SCAN+rVV10 gives Y₂Sc₂InN₅ (#12) a reciprocal of the direction-averaged inverse hole effective mass of 0.515 m₀ and a median optical transition energy of 5.535 eV.
Experimentally, CuSbS2 (Pnma) has a volume of 20.69 Å³/atom (diffraction). DFT-r2SCAN gives chalcostibite CuSbS₂ a volume of 20.9 Å³/atom.
MACE-MPA-0 (machine-learned potential) gives Zr₃TiSe (#221) (remark: without LO-TO splitting) a maximum zone-center phonon frequency (no LO-TO splitting) of 353 1/cm.
LDA+U gives ordered CrSeCl₀.₅I₀.₅ (#25) ((001) biaxial strain, ε∥ = +3%, ε⊥ = 0) a largest local magnetic moment (spin contribution) of 3.151 μ_B.
PBEsol+DMFT predicts that Co₅Ni₂ (#12) has a largest screened d-shell local moment in the paramagnetic phase of 0.838 μ_B, a maximum equal-time d-shell moment of 1.626 μ_B and a mass enhancement m*/m of 2.274.
DFT-HSE06 predicts that LaPdZn (#62) (under uniaxial strain of -2% in the [001] direction) has a mean density of states in a window of roughly ±0.4 eV centred on EF of 0.544 states/eV per atom, a strain energy per atom of 1.261 meV per atom and a uniaxial stress (tension positive) of -0.567 GPa.
DFT-PBEsol predicts that LuInO₃ (#161) (lattice parameters set to LuBiO₃ values) has an incompressibility of 83 GPa.
Measurements on unstrained C6H7N3O3 (P21/c) find a volume of 8.66 Å³/atom (120 K, diffraction). rVV10 predicts that C₆H₇N₃O₃ (#14) (+1.6% equibiaxial strain in (001)) has a volume of 9.1 Å³/atom.
LDA+U predicts that ZnFeO₂ (#47) has a largest local magnetic moment (spin contribution) of 3.719 μ_B.
DFT (LDA) gives a 2D slab of MoTe₂ a mean density of states in a window of roughly ±0.2 eV centred on EF of 0.212 states/eV per atom.
SevenNet-l3i5 (machine-learned potential) predicts that CdRhTe (F-43m) has a polycrystalline shear modulus in the Voigt-Reuss-Hill approximation of 15.66 GPa, a VRH Young's modulus of 44.29 GPa, an elastic stiffness c11 of 120.7 GPa, an elastic stiffness c12 of 68.50 GPa, an elastic stiffness c44 of 10.99 GPa and a Poisson's ratio (Voigt–Reuss–Hill average) of 0.414.
MACE-MPA-0 (machine-learned potential) predicts that AgAuIn₄ (#38) has a volume of 24.1 Å³/atom.
MACE-MPA-0 (machine-learned potential) predicts that CuHgAlTe3 (Cm) has a volume of 31.1 Å³/atom.
DFT-HSE06 gives Y₃SbO₆ (#148) a calculated band-gap energy of 3.12 eV.
DFT-r2SCAN gives Pt₇Ni₃ (#12) (ferromagnetic order) a mean density of states in a window of roughly ±0.4 eV centred on EF of 1.078 states/eV per atom, a spin polarization near EF of -35.73 % and a largest local magnetic moment (spin contribution) of 0.997 μ_B.
DFT (LDA) predicts that C2N4O4S3 (C2/c) (at 1.5 GPa) has a reciprocal of the direction-averaged inverse hole effective mass of 1.869 m₀.